DFT-HSE06 run on N-Nb2O5 (space group C2/m) finished: computed Eg^dir = 3.49 eV, computed electronic band gap Eg with SOC included = 3.04 eV [experiment: Nb2O5 (orthorhombic, Pbam): band gap = 3.5 eV]
DFT-HSE06 run on MnF2 (space group P42/nmc) finished: computed Eg^dir = 5.24 eV [experiment: MnF2 (rutile, P42/mnm): band gap = 9.0 eV]
DFT-HSE06 run on monoclinic Cs2(NH3)H2 (space group No. 8) finished: computed Eg^dir = 3.98 eV, computed electronic band gap Eg with SOC included = 3.91 eV
DFT-HSE06 run on monoclinic Na(H2S)(SeH) (space group No. 12) finished: computed Eg^dir = 4.06 eV, computed electronic band gap Eg with SOC included = 4.02 eV
DFT-HSE06 run on BaAg2SnSe2S2 (space group C2) finished: computed Eg^dir = 1.48 eV, computed electronic band gap Eg with SOC included = 1.07 eV, computed SOC-corrected minimum direct gap = 1.48 eV
DFT-HSE06 run on Cs4B2S5 (space group Cm) finished: computed Eg^dir = 2.96 eV, computed electronic band gap Eg with SOC included = 2.74 eV
DFT-HSE06 run on triclinic C6H18HgMnN4Sb2Se5 (space group No. 2) finished: computed Eg^dir = 2.15 eV, computed electronic band gap Eg with SOC included = 2.11 eV
DFT-HSE06 run on monoclinic NH2TeF5 (space group No. 4) finished: computed Eg^dir = 4.80 eV, computed electronic band gap Eg with SOC included = 4.64 eV, computed SOC-corrected minimum direct gap = 4.81 eV
DFT-HSE06 run on C9H11CuNO3 (space group P-1) finished: computed Eg^dir = 4.16 eV
r²SCAN+rVV10 run on triclinic C17H11N2O4Re (space group No. 2) finished: computed Eg^dir = 2.11 eV, computed electronic band gap Eg with SOC included = 2.10 eV
r²SCAN+U run on elpasolite Cs2KCrF6 finished: computed Eg^dir = 4.21 eV
DFT-HSE06 run on monoclinic RbTl2UBr8 (space group No. 10) finished: computed Eg^dir = 1.63 eV
DFT-HSE06 run on orthorhombic LiNp2VO8 (space group No. 65) finished: computed Eg^dir = 0.97 eV
DFT-HSE06 run on trigonal IrSCl (space group No. 156) finished: computed Eg^dir = 2.87 eV, computed electronic band gap Eg with SOC included = 2.20 eV, computed SOC-corrected minimum direct gap = 2.34 eV
DFT-HSE06 run on monoclinic Sr3UO2(TeO3)4 (space group No. 15) finished: computed Eg^dir = 3.71 eV, computed electronic band gap Eg with SOC included = 3.55 eV, computed SOC-corrected minimum direct gap = 3.55 eV
DFT-r2SCAN run on triclinic CuMg2IrO6 (space group No. 1) finished: computed Eg^dir = 0.49 eV, computed electronic band gap Eg with SOC included = 0.16 eV
DFT-HSE06 run on tetragonal Sr(AsF6)2 (space group No. 122) finished: computed Eg^dir = 8.26 eV, computed electronic band gap Eg with SOC included = 8.26 eV
GW (G0W0@r²SCAN) run on trigonal CaSiTeO6 (space group No. 149) finished: computed Eg^dir = 6.90 eV, QP weight at the VBM = 0.79, quasiparticle weight at the conduction band minimum = 0.84, computed electronic band gap Eg with SOC included = 6.61 eV, computed SOC-corrected minimum direct gap = 6.90 eV
DFT-HSE06 run on orthorhombic Rb2MnSiS4 (space group No. 70) finished: computed Eg^dir = 4.05 eV
DFT-HSE06 run on C38H32Cl4Si2 (space group P-1) finished: computed Eg^dir = 4.18 eV, computed electronic band gap Eg with SOC included = 4.09 eV
DFT-HSE06 run on monoclinic MgNi2TeO6 (space group No. 14) finished: computed Eg^dir = 4.06 eV, computed electronic band gap Eg with SOC included = 4.04 eV
DFT-HSE06 run on monoclinic CuZnGe2O6 (space group No. 15) finished: computed Eg^dir = 3.75 eV
DFT-HSE06 run on Cu2InGaTe4 (space group I-42m) finished: computed Eg^dir = 0.86 eV, computed electronic band gap Eg with SOC included = 0.59 eV, computed SOC-corrected minimum direct gap = 0.62 eV [experiment: Cu2InGaTe4 (alloy, I-42d): band gap = 1.27 eV (film, optical absorption)]
DFT-HSE06 run on orthorhombic K2CuBr2Cl2 (space group No. 65) finished: computed Eg^dir = 2.56 eV